| Crystal | Space group | Case | measured | Theory | Remark | Result |
|---|---|---|---|---|---|---|
| Ti2MoIr | Fm-3m | - | - | DFT (r2SCAN) | without LO-TO splitting | highest zone-center phonon 280 cm⁻¹ |
| Nb4VGe | Amm2 | - | - | hybrid DFT (HSE06) | doubtful: the cell is unstable against strain in DFT | bulk modulus 188 GPa |
| Zr2PdN | R-3m | on the lattice of Ti2PdN | - | DFT-PBEsol | - | density of states within about 0.2 eV of the Fermi level 0.519 states/eV per atom; mean Fermi velocity 4.238 10⁵ m/s; Drude plasma energy (mean over directions) 4.943 eV; Drude plasma energy (in the basal plane) 5.617 eV; resistivity times mean free path, ρλ (mean over directions) 9.892 10⁻¹⁶ Ω m²; resistivity times mean free path, ρλ (in the basal plane) 7.732 10⁻¹⁶ Ω m² |
| SrCaIn4O8 | F-43m | - | - | DFT (r2SCAN) | - | calculated band gap 2.51 eV |
| HfSn2S4Se2 | P-3m1 | - | - | optB88-vdW | - | hole mass (harmonic mean over directions) 0.456 m_e; shear modulus (Hill average) 21.81 GPa; Young's modulus (Hill average) 54.30 GPa; elastic constant C11 121.0 GPa; elastic constant C12 28.71 GPa |
| TaWMo4 | Cmmm | - | - | DFT (LDA) | - | density of states within about 0.2 eV of the Fermi level 0.501 states/eV per atom |
| Y4N2BrCl5 | Cm | - | - | DFT-PBEsol | - | longitudinal speed of sound in a polycrystal 3.579 km/s; transverse speed of sound in a polycrystal 2.156 km/s; elastic Debye temperature 250.8 K |
| YLiAu4 | R3m | on the lattice of YPdAu4 | - | HSEsol | - | density of states within about 0.2 eV of the Fermi level 0.370 states/eV per atom |
| TiGeO4 | I-4m2 | - | - | DFT (r2SCAN) | without LO-TO splitting | highest zone-center phonon 762 cm⁻¹ |
| InSe | C2/m | - | - | HSE06+D3 | - | lowest optical phonon at the zone centre (negative if imaginary) 66.46 cm⁻¹ |
| Sr6Ir3ZnCd2 | Cm | - | - | MACE-MPA-0 (machine-learned potential) | - | volume 35.2 Å³ per atom |
| Sc3Co | P63/mmc | on the lattice of Sc3Sn | - | hybrid DFT (HSE06) | doubtful: the cells may be in different spin or electronic states, so their differences needn't come from the stated change | density of states within about 0.2 eV of the Fermi level 0.845 states/eV per atom |
| ScTi5 | P-62m | - | - | DFT-PBEsol | without LO-TO splitting | highest zone-center phonon 276 cm⁻¹ |
| Mg3BN3 | P63/mmc | -3% biaxial strain in the (0001) plane | - | DFT-PBEsol | - | lowest optical phonon at the zone centre (negative if imaginary) 47.30 cm⁻¹ |
| LaMnSi | P4/nmm | - | ordered moment = 3.27 μB (powder, for Mn, 1.4 K, neutron diffraction) | r2SCAN+D3(BJ) | - | density of states within about 0.2 eV of the Fermi level 0.540 states/eV per atom; spin polarisation near the Fermi level -76.54 %; largest spin moment on one atom 2.455 μB |
| marcasite-type FeSe2 | - | +2% biaxial strain in the (010) plane | unstrained FeSe2 (Pnnm): thermal conductivity = 7.96 W/(m K) (polycrystal, 99.7% dense, 300 K, less the electrons' part, laser flash) | DFT-PBEsol | - | lowest optical phonon at the zone centre (negative if imaginary) 146.2 cm⁻¹; mean lattice thermal conductivity at 300 K 23.11 W/(m K); mean lattice thermal conductivity at 300 K with a single isotope of each element 27.09 W/(m K) |
| Ta2Ni4Al5Ge | I4/mmm | - | - | DFT-PBEsol | - | longitudinal speed of sound in a polycrystal 5.734 km/s; transverse speed of sound in a polycrystal 3.047 km/s; elastic Debye temperature 428.1 K |
| Ta5W3N8 | C2/m | - | - | optB88-vdW | - | density of states within about 0.4 eV of the Fermi level 0.366 states/eV per atom |
| SrO2 | I4/mmm | - | - | DFT-PBEsol | - | static dielectric constant 14.7 |
| HfV3C4 | Pmm2 | - | - | DFT (r2SCAN) | - | lowest optical phonon at the zone centre (negative if imaginary) 107.2 cm⁻¹ |
| Ge2Si | P3m1 | -2.25% biaxial strain in the (0001) plane | - | DFT-PBEsol | - | calculated band gap 0.22 eV |
| Sr2CaSe3 | P-3m1 | - | - | DFT (LDA) | - | formation energy -2.10 eV per atom |
| Sc2SbAs | P4/mmm | - | - | r2SCAN+rVV10 | - | calculated band gap 0.00 eV |
| Co2PtNiSi2 | P-4m2 | - | - | hybrid DFT (HSE06) | - | volume 12.6 Å³ per atom |